Calculated properties

formula & symmetry & system & theory & result & measured \\
\hline
AgCuI$_{2}$ & P$\bar{4}$m2 & - & HSE06 & calculated VBM–CBM gap 2.42 eV & - \\
NaHoGa$_{4}$ & P$\bar{6}$m2 & - & r²SCAN & theoretical density 6.65 g/cm³; signed distance to the hull of all other phases (positive above) -13 meV/atom; N(E$_{F}$) 0.09 per eV per atom & - \\
PbSc$_{2}$Se$_{4}$ & Pnma & - & r2SCAN+rVV10 & theoretical density 5.97 g/cm³; signed distance to the hull of all other phases (positive above) 5 meV/atom; cohesion energy 4.79 eV atom⁻¹ & PbSc2Se4 (orthorhombic): density = 5.9808 g/cm³ (calculated from lattice parameters, X-ray diffraction) \\
AgZnGaTe$_{3}$ & C222$_{1}$ & - & r2SCAN+rVV10 & electron effective mass m* 0.10 m₀ & - \\
sodium bismuth sulfide & R$\bar{3}$m & - & HSE06 & calculated VBM–CBM gap 2.12 eV & NaBiS2 (alloy, Fm-3m): band gap = 1.4 eV (nanostructure, optical absorption) \\
double perovskite strontium magnesium molybdate & I4/m & - & r²SCAN & calculated Kane parameter E$_{p}$ for the transition across the lowest direct bandgap 0.00 eV & - \\
ordered Na$_{0.5}$Li$_{0.5}$I & Pmc2$_{1}$ & - & r2SCAN+rVV10 & formation energy from the elements -1.36 eV atom⁻¹ & - \\
Ba$_{2}$CaH$_{2}$Te$_{2}$ & I4/mmm & - & r²SCAN & formation energy from the elements -1.37 eV atom⁻¹ & - \\
TlCrS$_{2}$ & R3m & - & HSE06+D3 & formation energy from the elements -0.93 eV atom⁻¹ & - \\
Zn$_{2}$Pt$_{3}$O$_{8}$ & C2/m & - & r²SCAN & theoretical density 8.99 g/cm³; signed distance to the hull of all other phases (positive above) 127 meV/atom; cohesion energy 4.11 eV atom⁻¹ & - \\
Be$_{2}$SnF$_{6}$ & Cmmm & - & r2SCAN+rVV10, calibrated & tin-119 chemical isomer shift 1.85 mm/s & - \\
B2 LuPd & - & wavelength: 633, thickness: 10 & PBEsol, for the best-conducting or the mean polarisation & energy of the lowest-lying plasmon mode for the most conducting or the mean polarization 10.88 eV & - \\
KIn$_{2}$F$_{7}$ & Cmmm & - & r2SCAN, of the electrons alone, at long wavelengths & index of refraction 1.482; optical birefringence 0.021 & - \\
ZrSeS$_{2}$ & P2$_{1}$/m & - & HSE06 & calculated VBM–CBM gap 1.72 eV & - \\
LaCdSnSb & P4/nmm & - & r²SCAN & magnetization M 0.00 μB/atom & - \\
AcPdSn & Imm2 & - & r²SCAN & magnetization M 0.00 μB/atom & - \\
Zr$_{2}$SeS$_{2}$ & Immm & - & r2SCAN, from the optical spectrum & intraband plasma frequency 4.54 eV & - \\
Mg$_{4}$Nb$_{2}$O$_{9}$ & P$\bar{3}$c1 & - & r²SCAN & theoretical density 4.39 g/cm³; signed distance to the hull of all other phases (positive above) -16 meV/atom; cohesion energy 6.02 eV atom⁻¹ & - \\
BiMnS$_{2}$Br & C2/m & - & r2SCAN+rVV10 & DOS effective mass of electrons m$_{de}$ 0.83 m₀; electron effective mass in the lightest direction 0.25 m₀; maximum directional electron effective mass 2.74 m₀; splitting between the lowest and next conduction bands at the conduction band minimum 0.48 eV; hole DOS mass 1.90 m₀; hole effective mass in the lightest direction 0.63 m₀ & - \\
SrCaPb & Pnma & - & r2SCAN+rVV10 & formation energy from the elements -0.76 eV atom⁻¹ & - \\
PaO$_{2}$(IO$_{3}$) & Pmn2$_{1}$ & - & r²SCAN & formation energy from the elements -2.02 eV atom⁻¹ & - \\
pyrite-type cadmium peroxide & - & - & r2SCAN+rVV10 & magnetization M 0.00 μB/atom & - \\
Pt2Ga & Fm-3m & - & r²SCAN & formation energy from the elements -0.56 eV atom⁻¹ & - \\
BaInGa & C2/m & - & r²SCAN & formation energy from the elements -0.58 eV atom⁻¹ & - \\